PBEsol gives N<sub>2</sub>PSbSr<sub>6</sub> (P4/mmm) (remark: doubtful: the gap is so narrow that the bands may be inverted) a hole mass (harmonic mean over directions) of 0.214 m_e.
r2SCAN predicts that Hf2Nb3C5 (R-3m) has a volume of 11.7 Å³ per atom.
mBJ gives ordered Cd<sub>0.6</sub>Hg<sub>0.4</sub>Se (I-4m2) (-3.6% isotropic strain within the (110) plane) a calculated band gap of 1.01 eV.
r2SCAN gives B<sub>6</sub>NP<sub>3</sub>Sb<sub>2</sub> (P3m1) a volume of 12.9 Å³ per atom.
GFN1-xTB (tight binding) gives ordered Sn<sub>0.125</sub>Si<sub>0.875</sub>C (Pm) a lowest optical phonon at the zone centre (negative if imaginary) of 108.6 cm⁻¹.
PBE+D3(BJ) gives C<sub>2</sub>MnO<sub>6</sub> (P2<sub>1</sub>/c) (spin-polarized, FM) a formation energy of -1.35 eV per atom.
PBE+U predicts that Ag<sub>4</sub>FeO<sub>16</sub>V<sub>7</sub> (Pm) has a formation energy of -1.90 eV per atom.
Measurements on FeLaO3 (orthorhombic perovskite, Pnma) at ambient pressure find a saturation moment per atom of 0.0088 μB (single crystal, in a saturating field, weak ferromagnetic moment of canted antiferromagnet, bulk). PBEsol gives rhombohedral FeLaO<sub>3</sub> (R-3c) (at a pressure of 4 GPa) a magnetic moment of 0.00 μB per atom.
PBE predicts that β-FeB (Pnma) (+2.4% biaxial strain in the (001) plane, other dimensions held) has a mean distance to the nearest neighbour of 1.981 Å, a shortest distance from B to its first shell of neighbours of 1.816 Å and a longest distance from B to its first shell of neighbours of 1.816 Å.
r2SCAN gives GeO<sub>3</sub>Zr (Amm2) a calculated smallest direct gap of 3.353 eV.
PBEsol gives Ge<sub>2</sub>Ni<sub>5</sub>Ru<sub>3</sub>Si<sub>2</sub> (P3m1) (-0.8% isotropic strain within the (0001) plane) a density of states within about 0.4 eV of the Fermi level of 0.629 states/eV per atom, an energy relative to the unstrained cell of 2.072 meV/atom and a mean in-plane stress, positive in tension of -3.468 GPa.
In experiments on unstrained SZn (10-layer polytype, P63mc), the volume is 19.76 Å³/atom (diffraction). LDA predicts that 10H-SZn ([0001] axis strained uniaxially by +4.5%) has a volume of 19.5 Å³ per atom.